r²SCAN run on hexagonal CNNb2 (space group P-6m2), Cl_C, 1 out of 12 finished: a-axis lattice constant = 3.013 angstrom, unit cell dimension c = 5.768 angstrom, average distance from the dopant site to its 6 nearest neighbors = 2.379 angstrom, change in average atomic volume = 1.459 %
MACE-MPA-0+D3(BJ) (machine-learned potential) run on NaLuO2 (space group I41/amd), (001) surface, 10.1 Å film finished: surface energy γ = 1.26 J m-2
PBE run on B33 NiZr(001) (space group Cmcm), film thickness 8.1 Å finished: vacuum work function = 3.89 eV
LDA run on chalcopyrite lithium selenogallate(110), film thickness 10.4 Å (remark: doubtful: it includes the strain energy of another functional's geometry) finished: surface energy γ = 0.53 J m-2
PBE run on hcp hafnium metal(10-10) (space group P63/mmc), film thickness 11.1 Å finished: theoretical energy band gap = 0.00 eV [measured: bulk Hf (hcp, P63/mmc): band gap 0 eV (a metal, no gap)]
PBE0@PBE run on fluorite cadmium difluoride(111) (space group Fm-3m), film thickness 12.7 Å finished: theoretical E_g (direct) = 6.142 eV [measured: bulk CdF2 (Fm-3m): smallest direct gap 8.4 eV]
PBEsol run on monoclinic Mg6SSeTe4 (space group C2/m), neutral v_Te (site 2 of 2), 36-atom host supercell finished: theoretical maximum bandgap in the neighbourhood of the Fermi energy = 0.406 eV, theoretical ε(lowest unoccupied) − ε(highest occupied) = 0.406 eV
PBEsol run on HfN (space group Immm) finished: cell volume per atom = 11.3 Å³ per atom [measured: HfN (Fm-3m): volume 11.53 Å³/atom (diffraction)]
PBEsol run on rhombohedral Cu3SSe3Ta (space group R3m) finished: theoretical density = 6.254 g/cm³, mean NN distance = 2.351 angstrom, a-axis lattice constant = 7.769 angstrom, unit cell dimension c = 9.760 angstrom, avg. distance from S to its 4 NNs = 2.301 angstrom, avg. distance from Se to its 4 NNs = 2.440 angstrom
LDA (VWN) run on hexagonal tungsten(IV) sulfide (WS2) (space group P63/mmc), 2D slab, 2L finished: m_e* = 0.59 m₀
PET-MAD-S 1.6 (machine-learned potential) run on orthorhombic Cs2Pt3S4 (space group Fmmm) finished: formation enthalpy = -0.92 eV per atom
PBEsol run on tetragonal AsMn2Na2Sb (space group P4mm) finished: maximum local spin moment = 3.404 Bohr magnetons